Simulation summary

When the (110) surface of ZnTe (F-43m) is measured, the ionisation energy is 5.75 eV ((110) face). When sphalerite zinc telluride(110) (6.6 Å film) is calculated with WC, the ionization energy is 5.3 eV. We ran DFT-HSE06 on an isolated sheet of hexagonal WSeTe [P6<sub>3</sub>mc, #186] (2 layers) (remark: doubtful) and found that its ionization energy is 4.3 eV. We ran DFT (LDA) on an isolated sheet of rhombohedral ZnCl<sub>2</sub> (zinc dichloride) [R-3m, #166] (2 layers) and found that its ionization energy is 8.0 eV. We ran rev-vdW-DF2 on a sheet of Mo2S3Se [Cm] (2 layers) (remark: doubtful) and found that its ionization energy is 6.0 eV. When an isolated sheet of monoclinic Hf<sub>3</sub>S<sub>4</sub>Se<sub>2</sub> [Cm, #8] (1 layer) is calculated with PBE+D3(BJ), the ionization energy is 5.9 eV. We ran DFT-PBEsol on monoclinic GeSi<sub>2</sub>(001) [C2/m, #12] (10.0 Å film, hydrogen-capped) and found that its ionization energy is 4.9 eV. We ran DFT-PBEsol on a (100)-oriented surface of orthorhombic LiGaS<sub>2</sub> (lithium gallium sulfide) [Pna2<sub>1</sub>, #33] (9.8 Å film) and found that its ionization energy is 6.1 eV. When rhombohedral GaInO<sub>3</sub>(0001) [R-3, #148] (9.4 Å film) is calculated with HSE06@PBE, the ionization energy is 7.7 eV. When the (010) surface of AlGa3N4 [Cm] (4.7 Å film) is calculated with HSEsol, the ionization energy is 6.3 eV. When rhombohedral Pb<sub>2</sub>SSe(11-20) [R-3m, #166] (8.6 Å film) is calculated with DFT-PBE, the ionization energy is 4.7 eV. We ran DFT (LDA) on a (11-20)-oriented surface of rhombohedral KYF<sub>4</sub> (potassium yttrium tetrafluoride) [R-3m, #166] (8.1 Å film) and found that its ionization energy is 8.0 eV. When a (110)-oriented surface of tetragonal CuAlTe<sub>2</sub> (copper aluminum telluride) [I-42d, #122] (4.2 Å film) is calculated with DFT-PBEsol, the ionization energy is 5.5 eV. When a neutral Se vacancy (next to 3 Ga) in a sheet of InGaSe2 (under +2% of biaxial strain in its plane, 36-atom cell) is calculated with HSE06@PBE (remark: doubtful), the ionization energy is 5.7 eV. We ran rVV10 on an isolated sheet of tetragonal PbO (lead monoxide) [P4/nmm, #129] (4 layers) and found that its ionization energy is 4.4 eV. We ran HSE06@PBE on trigonal Zn<sub>3</sub>SnMg<sub>2</sub>S<sub>3</sub>Se<sub>3</sub>(10-10) [P31m, #157] (18.1 Å film) and found that its ionization energy is 5.2 eV. Experiment gives AlN (P63mc) an ionisation energy of 9.5 eV (air-exposed epitaxial film, unchanged after sputter and anneal, synchrotron ARUPS). We ran vdW-DF-cx on the (10-10) surface of wurtzite AlN [P63mc] (16.2 Å film) and found that its ionization energy is 5.7 eV. We ran RPBE on orthorhombic SiGe(010) [Imm2, #44] (6.5 Å film, hydrogen-capped) and found that its ionization energy is 4.6 eV. When rhombohedral Al<sub>2</sub>PSb(11-20) [R3m, #160] (8.2 Å film) is calculated with DFT-HSE06, the ionization energy is 5.5 eV. When rhombohedral YKS<sub>2</sub>(11-20) [R-3m, #166] (8.1 Å film) is calculated with HSE06@PBE, the ionization energy is 5.4 eV. When the (11-20) surface of Ga2S3 [R-3] (6.2 Å film) is calculated with r2SCAN+rVV10 (remark: doubtful: the cells may differ in a second way, such as a distortion that only some of them made, so their differences needn't come from the stated change), the ionization energy is 6.8 eV. We ran optB88-vdW on a neutral Hf vacancy defect (Vac<sub>Hf</sub>) in a sheet of PtZrHfS<sub>6</sub> (36-atom cell) and found that its ionization energy is 6.8 eV. We ran SCAN on the (11-20) surface of Ca2NBr [R-3m] (7.3 Å film) and found that its ionization energy is 3.1 eV. When tetragonal gamma-lithium metaaluminate(001) (7.8 Å film) is calculated with DFT-PBEsol, the ionization energy is 6.3 eV. We ran DFT-PBE on rhombohedral Sn<sub>2</sub>SSe(11-20) [R-3m, #166] (4.2 Å film) and found that its ionization energy is 4.9 eV. We ran DFT-PBEsol on a (110)-oriented surface of orthorhombic Ta<sub>2</sub>O<sub>5</sub> (tantalum(V) oxide) [Cmmm, #65] (7.4 Å film) and found that its ionization energy is 6.7 eV. When chalcopyrite cadmium tin arsenide(110) [I-42d, #122] (8.7 Å film) is calculated with DFT-PBEsol, the ionization energy is 4.9 eV. When rhombohedral SiSn(10-11) [R-3m, #166] (7.1 Å film, hydrogen-capped) is calculated with DFT-PBEsol, the ionization energy is 4.3 eV. When the (010) surface of YScN2 [C2/m] (8.3 Å film) is calculated with RPBE, the ionization energy is 2.3 eV. When a sheet of ZrAsBr is calculated with DFT (LDA) (remark: doubtful), the ionization energy is 5.3 eV. In the lab, GaS (P63/mmc) shows an ionisation energy of 6.5 eV. When an isolated sheet of rhombohedral GaS (gallium(II) sulfide) [R-3m, #166] (2 layers) is calculated with PBE+D3(BJ), the ionization energy is 5.9 eV. We ran HSE06@PBE on rhombohedral ZnMgO<sub>2</sub>(11-20) [R-3m, #166] (9.0 Å film) and found that its ionization energy is 6.2 eV. We ran DFT-PBEsol on cubic PtRbCsCl<sub>6</sub>(110) [F-43m, #216] (11.0 Å film) and found that its ionization energy is 6.8 eV.